First-principles data

| Crystal | Symmetry | Case | observed | Theory | Theoretical band gap E_g [eV] |
|---|---|---|---|---|---|
| potassium tetratitanate (K2Ti4O9) | C2/m, monoclinic | pressurized to 12 GPa | K2Ti4O9 (C2/m) at ambient pressure: band gap = 3.54 eV (optical absorption edge) | DD-r²SCANH | 5.9 |
| barium zincate (BaZnO2) | P3121, trigonal | uniaxial [0001] strain of +1% | - | MS-PBEl | 2.7 |